{"compound": "copper cadmium tin selenide", "space_group": "Pmm2", "method": "DFT-PBEsol", "volume [Å³ per atom]": 24.2, "experiment": "Cu2CdSnSe4 (I-42m): volume = 24.26 Å³/atom (diffraction)"}
{"compound": "Mg4SiGeO8", "space_group": "F-43m", "system": "under biaxial strain of +0.75% in the (001) plane", "method": "PET-OMAD-S (machine-learned potential)", "volume [Å³ per atom]": 9.9}
{"compound": "RuGeO4", "space_group": "Cmmm", "method": "RPA@r2SCAN", "formation energy [eV per atom]": -1.34}
{"compound": "C10H10F6IN2P", "space_group": "C2/m", "method": "DFT (LDA)", "remark": "doubtful", "hole mass (harmonic mean over directions) [m_e]": 1.618}
{"compound": "SrNiPdInSi", "space_group": "Pma2", "method": "DFT (LDA)", "density of states within about 0.4 eV of the Fermi level [states/eV per atom]": 0.580}
{"compound": "LaSO", "space_group": "Cmce", "system": "under biaxial strain of -2.4% in the (010) plane", "method": "SCAN", "volume [Å³ per atom]": 18.8, "experiment": "unstrained LaSO (Cmce): volume = 19.43 Å³/atom (diffraction)"}
{"compound": "Ag2CoSnS4", "space_group": "I-42m", "method": "DFT-PBEsol", "volume [Å³ per atom]": 21.5}
{"compound": "Ba4Mg4AlGa3", "space_group": "I4mm", "method": "PET-OMat-S (machine-learned potential)", "volume [Å³ per atom]": 31.4}
{"compound": "NiAs-type NbS", "space_group": "P63/mmc", "system": "at 2.5 GPa", "method": "DFT-HSE06", "calculated band gap [eV]": 0.00}
{"compound": "SrPt2Zn3", "space_group": "Cmcm", "method": "OFR2", "remark": "doubtful: it includes the strain energy of another functional's geometry", "energy relative to the P6/mmm structure [meV/atom]": -8.99}
{"compound": "Sc6BC", "space_group": "P2/m", "system": "under biaxial strain of -0.8% in the (001) plane", "method": "DFT-r2SCAN", "longest distance from B to its first shell of neighbours [Å]": 2.387, "strain normal to the (001) plane [%]": 0.307}
{"compound": "CsCuF6", "space_group": "R-3", "method": "r2SCAN+rVV10+SOC", "volume [Å³ per atom]": 15.5}
{"compound": "TaNbO5", "space_group": "Pm", "system": "+2.4% biaxial strain in the (001) plane, other dimensions held", "method": "DFT (LDA)", "energy relative to the unstrained cell [meV/atom]": 26.84, "mean in-plane stress, positive in tension [GPa]": 12.66}
{"compound": "AgGa4AlSe8", "space_group": "P-42m", "method": "DFT-PBEsol", "lowest optical phonon at the zone centre (negative if imaginary) [cm⁻¹]": 40.36}
{"compound": "cubic indium germanate", "system": "under biaxial strain of -0.75% in the (111) plane", "method": "DFT-r2SCAN", "volume [Å³ per atom]": 10.5, "experiment": "unstrained In2Ge2O7 (C2/m): volume = 12.54 Å³/atom (diffraction)"}
{"compound": "C5Cl3MnO5Sn", "space_group": "P21/c", "system": "-1% biaxial strain in the (001) plane", "method": "DFT-HSE06", "electron effective mass [electron masses]": 1.71}